DFT results

Compound  Symmetry  Case  Method  Remark  Result  observed
Ge9 Si1  I-4m2  sheared by +1.12% between the [001] and [110] axes  PBE  -  energy relative to the unstrained cell 0.499 meV/atom; shear stress 0.615 GPa  -
Sn2PbSi  Pmm2  -  PBE  doubtful  density of states within about 0.2 eV of the Fermi level 0.136 states/eV per atom  -
Ge2 Sc2 Te5  P3m1  P3m1 site ordering, fraction of unlike pairs = 36%  LDA  doubtful: it includes the strain energy of another functional's geometry  formation energy -0.66 eV per atom  -
Li5AgO2S  P4/mmm  -  MACE-MPA-0 (machine-learned potential)  without LO-TO splitting  highest zone-center phonon 532 cm⁻¹  -
In1 Li1 Ni1 Zr2  Cmmm  -  SCAN  -  density of states within about 0.2 eV of the Fermi level 0.775 states/eV per atom  -
Co2PtPd  P4mm  -  r²SCAN+rVV10  -  magnetic moment 1.23 μB per atom  -
Cd1 Pb1 Se2  R3m  -  revPBE  -  electron effective mass 0.25 electron masses  -
S1 Se1 Zn2  P3m1  -  r2SCAN  without LO-TO splitting  highest zone-center phonon 301 cm⁻¹  -
O6 Pb2 Sn1 Ti1  P4mm  pressurized to 3 GPa  PBEsol  -  lattice constant a 3.976 Å; lattice constant c 8.072 Å; density 8.811 g/cm³; mean distance to the nearest neighbour 2.076 Å; shortest distance from Sn to its first shell of neighbours 1.999 Å; longest distance from Sn to its first shell of neighbours 2.196 Å  -
Au1 Cu1 Hg1 I4  P222  -  PBE  -  volume 37.5 Å³ per atom  -
ringwoodite (magnesium orthosilicate)  -  uniaxial strain ε = -2.4% along [110]  PBEsol  without LO-TO splitting  highest zone-center phonon 829 cm⁻¹  unstrained Mg2SiO4 (spinel, Fd-3m): highest zone-centre phonon = 837 cm⁻¹ (powder, micro-Raman)
Au2In6Sn  P-3m1  +2.4% biaxial strain in the (0001) plane  r2SCAN  -  computed band gap 0.00 eV  -
WVSe4  P-3m1  -  PBE+D3(BJ)  -  density 7.798 g/cm³; mean distance to the nearest neighbour 2.507 Å; lattice constant a 3.286 Å; lattice constant c 25.09 Å; mean distance from the V site to its 6 nearest neighbours 2.478 Å  -
K1 Ni1 Rb1 Sb2  Cmcm  -  PBE  -  magnetic moment 0.00 μB per atom  -
YScTa2O8  P2  +1.6% uniaxial strain along [010], other dimensions held  PBEsol  -  mean distance to the nearest neighbour 1.970 Å; shortest distance from Y to its first shell of neighbours 2.196 Å; longest distance from Y to its first shell of neighbours 2.340 Å  -
RuNi  R-3m  -1.6% biaxial strain in the (0001) plane  PW91  -  volume 12.2 Å³ per atom  -
Bi1 Pb3 Sb5 Te12  -  sheet  r2SCAN  -  formation energy -0.23 eV per atom  -
Ir3 La1  R-3m  +1.6% biaxial strain parallel to (0001)  PBEsol  doubtful: the average over energy may be far from the value at the Fermi level itself, and can even change the other way  density of states within about 0.4 eV of the Fermi level 0.885 states/eV per atom  -
Heusler MgPd2In  -  -  PBEsol  -  volume 16.6 Å³ per atom  -
C3 Ge3 Hf1 Pb5  P3m1  pressurized to 2 GPa  PBE  -  density of states within about 0.4 eV of the Fermi level 0.458 states/eV per atom  -
Mg1 Na1 Sb1  P4/nmm  -3.6% biaxial strain parallel to (001)  PBE  -  energy relative to the unstrained cell 15.68 meV/atom; mean in-plane stress, positive in tension -2.581 GPa  -
Na2 O11 Sb4  R-3c  +2% biaxial strain parallel to (10-10)  PBEsol  -  energy relative to the unstrained cell 6.483 meV/atom; mean in-plane stress, positive in tension 4.326 GPa  -
cubic perovskite lead hafnate  -  -  LDA  -  computed smallest direct gap 2.376 eV  PbHfO3 (perovskite, Pbam): band gap = 3.4 eV (optical measurement)
Al1 Cu1 F6 Ni1  P321  -  r2SCAN  -  largest spin moment on one atom 1.710 μB  -